DFT results

Crystal; Space group; System; Method; Remark; Result; observed
TiNb2Ge6; C222; neutral Ge vacancy (next to 5 Ge, 2 Nb and 3 Ti), 36-atom cell, from the pure elements; DFT-PBEsol; -; defect formation energy 2.20 eV; -
triclinic Mg2Au9; P-1; -; HSE12s; -; density of states within about 0.4 eV of the Fermi level 0.232 states/eV per atom; -
monoclinic Mg2Zn4S3Se3; Cm; -; DFT-HSE06; -; "calculated widest gap near the Fermi level 2.984 eV; calculated gap between filled and empty levels 2.984 eV"; -
wolframite-type nickel molybdate; P2/c; -; optPBE-vdW; not the ground state; largest spin moment on one atom 1.506 μB; NiMoO4 (C2/m): ordered moment 1.62 μB (for Ni, 1.5 K, neutron powder diffraction)
Pb2FeTaO6; I4/m; (100) surface, 5.6 Å film; LDA+U+SOC; not the ground state; "largest spin moment on one atom 4.169 μB; largest orbital moment on one atom, in size 0.021 μB"; -
lutetium oxybromide; -; Br-site Te in a sheet, 25% Te substitution; LAK; -; calculated gap between filled and empty levels 0.000 eV; -
tetragonal antiperovskite Li2HOCl; -; ultrathin sheet, 1-layer; rVV10; -; calculated smallest direct gap 3.704 eV; -
tetragonal V4FeGe3 (100) surface; I4/mcm; 9.4 Å thick; DFT-r2SCAN; doubtful; work function 4.53 eV; -
rhombohedral Mg4YCu2; R-3m; -; SevenNet-0 (machine-learned potential); doubtful: it relaxed to a cell whose proportions differ from the given one's by over 8%; "elastic constant C44 18.98 GPa; Poisson's ratio (Hill average) 0.365; longitudinal speed of sound in a polycrystal 4.576 km/s; transverse speed of sound in a polycrystal 2.107 km/s; elastic Debye temperature 261.0 K"; -
WMoGeSi3; P4/mmm; neutral Ge-on-Mo antisite, 48-atom cell; DFT-r2SCAN; -; "mean outward shift of the defect site's first shell of neighbours 0.075 Å; largest shift of a host atom 0.123 Å"; -
orthorhombic Sc3Ir2Co (010) surface; Cmmm; 20.1 Å thick; DFT-HSE06; -; work function 3.88 eV; -
tetragonal manganese selenide; I-4m2; Mn-site Al, 1 out of 16; DFT (LDA); doubtful: the moment doesn't fit the electron count, so bands are partly filled on this k-mesh; "calculated widest gap near the Fermi level 1.349 eV; calculated gap between filled and empty levels 0.000 eV"; undoped MnSe (NaCl type, Fm-3m): band gap 2.5 eV
trigonal Sc2ZrN3 (11-20) surface; P-3m1; 9.5 Å thick; DFT-PBEsol; -; surface energy 3.04 J/m2; -
monoclinic Mg2B; C2/m; -; r2SCAN+rVV10; doubtful: it includes the strain energy of another functional's geometry; energy of formation -0.07 eV/atom; -
trigonal Hf2TiS2Se4; P3m1; -; rev-vdW-DF2; -; density of states within about 0.4 eV of the Fermi level 0.197 states/eV per atom; -
Sc8Te7Se5; Pm; -; DFT-r2SCAN; -; "density 5.557 g/cm³; mean distance to the nearest neighbour 2.864 Å; lattice constant a 11.13 Å; lattice constant b 3.934 Å; lattice constant c 11.24 Å; β of the conventional cell 90.09 °"; -
PbCd5S3Te3; Cm; neutral S vacancy (site 2 of 3), 36-atom cell, from the pure elements; rev-vdW-DF2; doubtful: it includes the strain energy of another functional's geometry; defect formation energy 2.91 eV; -
cubic Fr2KAlCl6 (110) surface; Fm-3m; 15.0 Å thick; DFT-HSE06; -; ionization energy 7.15 eV; -
cubic yttrium hexaboride; Pm-3m; Y-site Sb, 1 out of 8; r2SCAN-L; -; density of states within about 0.4 eV of the Fermi level 0.201 states/eV per atom; -
monoclinic MgSnPAs (010) surface; Cc; 8.5 Å thick; GW (G₀W₀@PBEsol); -; calculated band gap 2.02 eV; -
tetragonal ordered SrAg2Sb0.5As1.5; P-4m2; neutral vacant As site (8-fold site), 30-atom supercell, elemental reference states; SevenNet-l3i5 (machine-learned potential); -; defect formation energy 0.06 eV; -
beta-B3Si; -; B-site Be (site 1 of 4), 1 out of 48; DFT-r2SCAN; -; "net spin moment of the cell 0.999 μB; largest spin moment on one atom 0.090 μB"; -
hexagonal Gd3CuSnS7; P63; neutral vacant S site (site 1 of 3), 24-atom supercell, elemental reference states; DFT-r2SCAN; doubtful: it includes the strain energy of another functional's geometry; defect formation energy 1.48 eV; -
orthorhombic AgHS; Ama2; -; GLLB-SC; -; calculated band gap 2.01 eV; -
Gd2Si2O7; P21/c; neutral O vacancy (site 4 of 4), 44-atom cell; DFT-HSE06; -; "calculated widest gap near the Fermi level 4.101 eV; calculated gap between filled and empty levels 4.101 eV; net spin moment of the cell 56 μB; largest spin moment on one atom 6.929 μB"; -
cubic Pd4Al (001) surface; P213; 13.2 Å thick; DFT-r2SCAN; -; work function 4.64 eV; -
CaS2; Immm; -; GAM; -; bulk modulus 44 GPa; -
orthorhombic Ca2CdPSb; Cmc21; -; DFT-HSE06; -; calculated band gap 1.40 eV; -
orthorhombic V3SiC (001) surface; Pnma; 11.1 Å thick; DFT-PBEsol; -; density of states within about 0.2 eV of the Fermi level 0.818 states/eV per atom; -
trigonal Hf3AlCN; P-3m1; neutral vacant Hf site (next to 6 N), simulation box of 48 atoms; DFT-r2SCAN; -; "mean outward shift of the defect site's first shell of neighbours 0.132 Å; largest shift of a host atom 0.134 Å"; -
Al5As3Sb2; Cm; (010) surface, 4.2 Å film; DFT-PBEsol; -; electron affinity 3.81 eV; -
orthorhombic ordered Sc0.5In0.5N; Pmmm; neutral vacant In site (site 1 of 2), 24-atom supercell, elemental reference states; DFT-HSE06; doubtful: it includes the strain energy of another functional's geometry; defect formation energy 5.73 eV; -